{"compound": "zinc tin fluoride (ZnSnF6)", "space_group": "Fm-3m", "method": "DFT (r2SCAN)", "remark": "without LO-TO splitting", "ω_max(Γ) [1/cm]": 655}
{"compound": "γ-Ge3N4", "space_group": "Fd-3m", "system": "uniaxial [001] strain of +2%, laterally clamped", "method": "hybrid DFT (HSE06)", "remark": "without LO-TO splitting", "ω_max(Γ) [1/cm]": 851, "measured": "unstrained Ge3N4 (Fd-3m): highest zone-centre phonon 856 cm⁻¹ (powder, Raman spectroscopy)"}
{"compound": "rubidium aluminum fluoride (RbAlF4)", "space_group": "P4/mmm", "method": "hybrid DFT (HSE06)", "remark": "without LO-TO splitting", "ω_max(Γ) [1/cm]": 670}
{"compound": "BaO2", "space_group": "Cmcm", "system": "-2.4% uniaxial strain along [010]", "method": "GAM", "remark": "without LO-TO splitting", "ω_max(Γ) [1/cm]": 834, "measured": "unstrained BaO2 (I4/mmm): highest zone-centre phonon 843 cm⁻¹ (powder, Raman)"}
{"compound": "ScFe", "space_group": "Pm-3m", "method": "hybrid DFT (HSE06)", "remark": "without LO-TO splitting", "ω_max(Γ) [1/cm]": 191}
{"compound": "francium niobium nitride (FrNbN2)", "space_group": "Fd-3m", "method": "LDA+SOC", "remark": "without LO-TO splitting", "ω_max(Γ) [1/cm]": 1086}
{"compound": "AlN2SiTi4", "space_group": "P-6m2", "method": "DFT (PBEsol)", "remark": "without LO-TO splitting", "ω_max(Γ) [1/cm]": 613}
{"compound": "intermetallic MoIr", "space_group": "P4/mmm", "system": "using the VIr cell parameters", "method": "hybrid DFT (HSE06)", "remark": "without LO-TO splitting", "ω_max(Γ) [1/cm]": 225}
{"compound": "intermetallic BaLa2Ir", "space_group": "R3m", "method": "vdW-DF-cx", "remark": "without LO-TO splitting", "ω_max(Γ) [1/cm]": 145}
{"compound": "scandium indium gallium oxide (Sc2InGaO6)", "space_group": "P-3m1", "system": "pressure: 3 GPa", "method": "DFT (PBEsol)", "remark": "without LO-TO splitting", "ω_max(Γ) [1/cm]": 669}
{"compound": "intermetallic LaAgIn5", "space_group": "P4/mmm", "method": "SevenNet-l3i5 (machine-learned potential)", "remark": "without LO-TO splitting", "ω_max(Γ) [1/cm]": 107}
{"compound": "calcium palladium telluride (CaPdTe)", "space_group": "I41md", "method": "DFT (PBEsol)", "remark": "without LO-TO splitting", "ω_max(Γ) [1/cm]": 209}